Q: What does LDA give for ZrPd2Si3 (space group I4/mmm)?
A: The DOS near E_F (about ±0.4 eV) is 0.352 states/eV per atom.

Q: What does r²SCAN give for Si₂GeSn (space group P2/m, #10)?
A: The volume per atom is 24.1 Å^3/atom.

Task: estimate the HSE06 result for Mg2Zn5S7 (space group R3m).
Answer: computed smallest valence-to-conduction band gap at the same k-point 3.443 eV and directional harmonic mean hole mass ⟨1/m_h*⟩⁻¹ 0.599 m_e

Q: What does PBEsol give for PtRh₃Al (space group Imm2, #44) (remark: without LO-TO splitting)?
A: The highest optical phonon frequency at Γ is 274 1/cm.

Q: What does HSE06 give for AlCu5 (space group P2/m)?
A: The DOS near E_F (about ±0.2 eV) is 0.204 states/eV per atom.

Task: estimate the r²SCAN+rVV10 result for trirutile-type nickel tantalate.
Answer: maximum local spin moment 1.677 μ_B
Experimentally, NiTa2O6 (P42/mnm) has an ordered moment of 1.93 μB (tri-rutile, for Ni, 2 K, neutron powder diffraction).

Task: estimate the PBEsol result for Pt₃In (space group I4/mmm, #139).
Answer: volume per atom 16.0 Å^3/atom
Experimentally, Pt3In (Pm-3m) has a volume of 15.86 Å³/atom (diffraction).

Q: What does HSE06 give for In₅AlP₅As (space group P3m1, #156)?
A: The computed band-gap energy is 1.29 eV.

Task: estimate the HSE06 result for LuAlH₆ (space group R3̄m, #166).
Answer: computed band-gap energy 2.95 eV

Q: What does r²SCAN give for Y₂Ru₃Cu (space group R3̄m, #166) (+3.6% biaxial strain parallel to (0001))?
A: The unit-cell parameter a is 5.439 Å, the lattice constant c is 12.64 Å, the ρ_calc is 8.378 g/cm³, the average nearest-neighbor distance is 2.774 Å, the d_min(Y–first shell) is 3.069 Å and the maximum distance from Y to its first-shell neighbors is 3.314 Å.

Q: What does WC give for NbCo₂Ag (space group Fm3̄m, #225)?
A: The DOS near E_F (about ±0.2 eV) is 0.465 states/eV per atom and the Fermi velocity averaged over the Fermi surface is 3.256 10⁵ m/s.

Q: What does PBEsol give for AcRuCoO₆ (space group P312, #149) (-3% biaxial strain parallel to (101̄0))?
A: The magnetic moment per atom is 0.20 μB per atom.